Crystal, Space group, experimental value, Method, Remark, Result
Co2NbMoS6, "C2/m, No. 12", -, r2SCAN+rVV10, -, maximum local magnetic moment 2.11 μB; saturation magnetization 0.00 T; magnitude of the spin polarization at the Fermi level 0.00 %; energetic preference for ferromagnetism over the lowest-lying alternative ordering -53 meV per magnetic atom
SrFe5Ni4Si4, "I4/mcm, No. 140", -, r2SCAN, -, maximum local magnetic moment 2.59 μB; saturation magnetization 0.00 T; magnitude of the spin polarization at the Fermi level 0.00 %; energetic preference for ferromagnetism over the lowest-lying alternative ordering -14 meV per magnetic atom
Mn2BeC, "R-3m, No. 166", -, r2SCAN, -, maximum local magnetic moment 2.36 μB; saturation magnetization 1.37 T; magnitude of the spin polarization at the Fermi level 51 %; energetic preference for ferromagnetism over the lowest-lying alternative ordering 52.3 meV per magnetic atom
MnZn2Ga2P4, "I-42m, No. 121", -, r2SCAN+rVV10, -, maximum local magnetic moment 3.80 μB; saturation magnetization 0.00 T; energetic preference for ferromagnetism over the lowest-lying alternative ordering -46 meV per magnetic atom
Mn(SO4)F, "C2/c, No. 15", -, r2SCAN+U, -, maximum local magnetic moment 3.45 μB; saturation magnetization 0.42 T; energetic preference for ferromagnetism over the lowest-lying alternative ordering 3.6 meV per magnetic atom
BaWCu2, "R-3m, No. 166", -, r2SCAN, the magnetic order is undecided, maximum local magnetic moment 0.10 μB; saturation magnetization 0.04 T; magnitude of the spin polarization at the Fermi level 0.00 %
RbVF3, P63cm, -, r2SCAN+U, -, maximum local magnetic moment 2.21 μB; saturation magnetization 0.00 T; energetic preference for ferromagnetism over the lowest-lying alternative ordering -103.6 meV per magnetic atom
orthorhombic perovskite CaVO3, -, -, r2SCAN+U, -, maximum local magnetic moment 0.75 μB; saturation magnetization 0.00 T; energetic preference for ferromagnetism over the lowest-lying alternative ordering -35 meV per magnetic atom
TiTa2FeCoGeC3, "P4mm, No. 99", -, r2SCAN, the magnetic order is undecided, maximum local magnetic moment 1.92 μB; saturation magnetization 0.11 T; magnitude of the spin polarization at the Fermi level 19 %; energetic preference for ferromagnetism over the lowest-lying alternative ordering -7 meV per magnetic atom
Er2Mn3Si, "R-3m, No. 166", -, r2SCAN, 4f moments left out, maximum local magnetic moment 3.63 μB; saturation magnetization 0.00 T; magnitude of the spin polarization at the Fermi level 0.00 %; energetic preference for ferromagnetism over the lowest-lying alternative ordering -116 meV per magnetic atom
NbFeB, "P-62m, No. 189", -, r2SCAN, -, maximum local magnetic moment 1.82 μB; saturation magnetization 0.13 T; magnitude of the spin polarization at the Fermi level 28 %; energetic preference for ferromagnetism over the lowest-lying alternative ordering -128 meV per magnetic atom
Zr4CoPd4Pb4, "P-42m, No. 111", -, r2SCAN, the magnetic order is undecided, maximum local magnetic moment 1.29 μB; saturation magnetization 0.05 T; magnitude of the spin polarization at the Fermi level 36 %; energetic preference for ferromagnetism over the lowest-lying alternative ordering 0.0 meV per magnetic atom
CsFe3W2O11, "P321, No. 150", -, r2SCAN+U, -, maximum local magnetic moment 3.82 μB; saturation magnetization 0.00 T; energetic preference for ferromagnetism over the lowest-lying alternative ordering -199 meV per magnetic atom
Ru2WO6, P42/mnm, -, HSE06, the magnetic order is undecided, maximum local magnetic moment 0.62 μB; saturation magnetization 0.00 T; energetic preference for ferromagnetism over the lowest-lying alternative ordering -42 meV per magnetic atom
Mn2IrAl, "Pmn2_1, No. 31", -, r2SCAN, -, maximum local magnetic moment 3.66 μB; saturation magnetization 0.06 T; magnitude of the spin polarization at the Fermi level 24 %; energetic preference for ferromagnetism over the lowest-lying alternative ordering -117 meV per magnetic atom
Hf2Zr2Mn3, "P6/mmm, No. 191", -, r2SCAN, -, maximum local magnetic moment 3.36 μB; saturation magnetization 0.21 T; magnitude of the spin polarization at the Fermi level 4 %; energetic preference for ferromagnetism over the lowest-lying alternative ordering -195 meV per magnetic atom
NiAs2S4, C2/m, -, r2SCAN+rVV10, -, maximum local magnetic moment 1.36 μB; saturation magnetization 0.00 T; energetic preference for ferromagnetism over the lowest-lying alternative ordering -34 meV per magnetic atom
CaCu6O8, "Fm-3m, No. 225", -, r2SCAN, the magnetic order is undecided, maximum local magnetic moment 0.46 μB; saturation magnetization 0.12 T; magnitude of the spin polarization at the Fermi level 42 %; energetic preference for ferromagnetism over the lowest-lying alternative ordering -10 meV per magnetic atom
TiMn2Rh, "P4/mmm, No. 123", -, r2SCAN, the magnetic order is undecided, maximum local magnetic moment 3.89 μB; saturation magnetization 0.44 T; magnitude of the spin polarization at the Fermi level 38 %; energetic preference for ferromagnetism over the lowest-lying alternative ordering -168 meV per magnetic atom
molybdenum diphosphide, "Pnnm, No. 58", -, r2SCAN+rVV10, -, maximum local magnetic moment 1.11 μB; saturation magnetization 0.00 T; energetic preference for ferromagnetism over the lowest-lying alternative ordering -118.3 meV per magnetic atom
CuCoIn2Se5, "P1, No. 1", -, r2SCAN+rVV10, the magnetic order is undecided, maximum local magnetic moment 2.01 μB; saturation magnetization 0.02 T; magnitude of the spin polarization at the Fermi level 12 %; energetic preference for ferromagnetism over the lowest-lying alternative ordering -3 meV per magnetic atom
Au2RuMoO6, "P2_1/m, No. 11", -, r2SCAN, -, maximum local magnetic moment 0.98 μB; saturation magnetization 0.00 T; energetic preference for ferromagnetism over the lowest-lying alternative ordering -51 meV per magnetic atom
FeCr3N8, "P-6m2, No. 187", -, r2SCAN, the magnetic order is undecided, maximum local magnetic moment 2.48 μB; saturation magnetization 0.00 T; energetic preference for ferromagnetism over the lowest-lying alternative ordering -1 meV per magnetic atom
LaMnRhO4, "P-1, No. 2", -, r2SCAN+U, -, maximum local magnetic moment 3.28 μB; saturation magnetization 0.00 T; energetic preference for ferromagnetism over the lowest-lying alternative ordering -28 meV per magnetic atom
CuMgCrTe3, P63mc, -, r2SCAN+rVV10, the magnetic order is undecided, maximum local magnetic moment 3.40 μB; saturation magnetization 0.22 T; magnitude of the spin polarization at the Fermi level 74 %; energetic preference for ferromagnetism over the lowest-lying alternative ordering 8 meV per magnetic atom
Y5B, "Cmcm, No. 63", -, r2SCAN, -, maximum local magnetic moment 0.05 μB; saturation magnetization 0.00 T; magnitude of the spin polarization at the Fermi level 0.00 %; energetic preference for ferromagnetism over the lowest-lying alternative ordering -32 meV per magnetic atom
Fe2Ni, "I4/mmm, No. 139", -, r2SCAN, -, maximum local magnetic moment 2.95 μB; saturation magnetization 2.21 T; magnitude of the spin polarization at the Fermi level 75 %; energetic preference for ferromagnetism over the lowest-lying alternative ordering 55 meV per magnetic atom
Mn2CoGe, I-4m2, "Mn2CoGe (F-43m): saturation moment per atom = 0.7475 μB (polycrystal, 5 K, SQUID)", r2SCAN, -, maximum local magnetic moment 3.34 μB; saturation magnetization 0.23 T; magnitude of the spin polarization at the Fermi level 82 %
Ti5MnSb2, "I4/mcm, No. 140", -, r2SCAN, -, maximum local magnetic moment 2.62 μB; saturation magnetization 0.11 T; magnitude of the spin polarization at the Fermi level 23 %; energetic preference for ferromagnetism over the lowest-lying alternative ordering 9 meV per magnetic atom
Mn3AlAs3, "Pnma, No. 62", -, r2SCAN+rVV10, -, maximum local magnetic moment 4.25 μB; saturation magnetization 0.00 T; energetic preference for ferromagnetism over the lowest-lying alternative ordering -195 meV per magnetic atom
Fe6Pd, "P4/nmm, No. 129", -, r2SCAN, -, maximum local magnetic moment 3.13 μB; saturation magnetization 2.28 T; magnitude of the spin polarization at the Fermi level 65 %; energetic preference for ferromagnetism over the lowest-lying alternative ordering 4 meV per magnetic atom
Mn2Fe3Ge, P63/mmc, -, r2SCAN, the magnetic order is undecided, maximum local magnetic moment 3.71 μB; saturation magnetization 2.11 T; magnitude of the spin polarization at the Fermi level 14 %; energetic preference for ferromagnetism over the lowest-lying alternative ordering 3 meV per magnetic atom